DFT results

Task: estimate the DFT-HSE06 result for europium(II) titanate in #221.
Answer: theoretical band gap 0.62 eV

Q: What does DFT-HSE06 give for cubic strontium difluoride in #225?
A: The theoretical band gap is 8.94 eV.

Q: What does r²SCAN+D4 give for europium(II) tungstate in #88?
A: The theoretical band gap is 0.24 eV.

Q: What does HSEsol give for orthorhombic strontium zirconium trioxide in #62?
A: The theoretical band gap is 5.34 eV.

In experiments on Fe2B2O5 (P-1), the band gap is 3.6 eV (absorption edge from diffuse reflectance).
Task: estimate the rVV10 result for iron(II) pyroborate in #2.
Answer: theoretical band gap 0.22 eV

Q: What does G0W0 from PBE give for Ba2B10O17 in P-1 (on the r2SCAN structure)?
A: The theoretical band gap is 8.77 eV.

Task: estimate the TASK result for cubic caesium silver indium chloride (structure from r2SCAN with the rVV10 vdW correction).
Answer: theoretical band gap 2.32 eV

Measurements on Ag2In2GeSe6 (Cc) find a band gap of 1.62 eV (100 K, optical absorption edge).
Task: estimate the HSE06 with spin-orbit coupling result for Ag2In2GeSe6 in #9 (structure from r2SCAN with the rVV10 vdW correction).
Answer: theoretical band gap 1.34 eV

Q: What does HISS give for corundum-type Mg4Ta2O9 (structure from r2SCAN relaxation)?
A: The theoretical band gap is 6.85 eV.

Experiment gives Tl2TeBr6 (P4/mnc) an optical gap of 2.06 eV (optical).
Task: estimate the HSE06 with spin-orbit coupling result for Tl2TeBr6 in #128 (structure from r2SCAN with the rVV10 vdW correction).
Answer: theoretical band gap 2.44 eV

Task: estimate the r²SCAN0 result for GdCd4O(BO3)3 in #8 (structure from r2SCAN relaxation).
Answer: theoretical band gap 4.80 eV

Experiment gives SnO2 (P42/mnm) a band gap of 3.6 eV (n-type).
Task: estimate the HSE06+D3 result for rutile SnO2 in P42/mnm.
Answer: theoretical band gap 3.13 eV

Q: What does DFT-HSE06 give for Ba2B6O9(OH)4 in #4 (structure from r2SCAN relaxation)?
A: The theoretical band gap is 7.23 eV.

Experiment gives CdSb (Pbca) a band gap of 0.46 eV (298 K).
Task: estimate the PBE0 result for cadmium monoantimonide in #61 (structure from r2SCAN with the rVV10 vdW correction).
Answer: theoretical band gap 1.04 eV

Q: What does CAM-B3LYP give for Ca5(BO3)3F in Cm (on the r2SCAN structure)?
A: The theoretical band gap is 9.21 eV.

Measurements on CsSnCl3 (Pm-3m) find a band gap of 2.83 eV (cubic perovskite, powder, 300 K, UV-visible diffuse reflectance).
Task: estimate the evGW0 result for cubic perovskite caesium tin chloride (structure from r2SCAN with the rVV10 vdW correction).
Answer: theoretical band gap 1.99 eV

Experiment gives RbBiGeS4 (monoclinic) a band gap of 2.23 eV.
Q: What does PBEsol-1/2 give for RbBiGeS4 in P21/c (on the r2SCAN+rVV10 structure)?
A: The theoretical band gap is 2.82 eV.

When CsAu (Pm-3m) is measured, the optical gap is 2.6 eV (optical absorption).
Q: What does DD-RSH-CAM with spin-orbit coupling give for CsCl-type CsAu in Pm-3m (on the r2SCAN structure)?
A: The theoretical band gap is 1.29 eV.

Task: estimate the HSEsol result for BaTe4O9 in #15.
Answer: theoretical band gap 4.29 eV

Experimentally, Na2ZnGe2Se6 (tetragonal) has a band gap of 2.36 eV.
Q: What does PBE0 give for Na2ZnGe2Se6 in I4/mcm (on the r2SCAN+rVV10 structure)?
A: The theoretical band gap is 2.91 eV.

Experimentally, AgCd2GaS4 (Pmn21) has a band gap of 2.15 eV (300 K).
Q: What does DFT-HSE06 give for AgCd2GaS4 in #31?
A: The theoretical band gap is 2.23 eV.

In the lab, ZnSb (Pbca) shows a band gap of 0.56 eV (orthorhombic, 0 K).
Task: estimate the r²SCAN+rVV10 result for CdSb-type zinc monoantimonide.
Answer: theoretical band gap 0.34 eV

As measured, Na2SrGeS4 (R3c) has a band gap of 3.8 eV (powder, optical absorption edge).
Q: What does B3LYP give for Na2SrGeS4 in #161?
A: The theoretical band gap is 3.97 eV.

When Ti3O5(OH)2 (layered trititanate, C2/m) is measured, the band gap is 3.65 eV (nanostructure, UV-vis diffuse reflectance).
Q: What does r²SCAN+rVV10 give for Ti3O5(OH)2 in C2/m?
A: The theoretical band gap is 3.54 eV.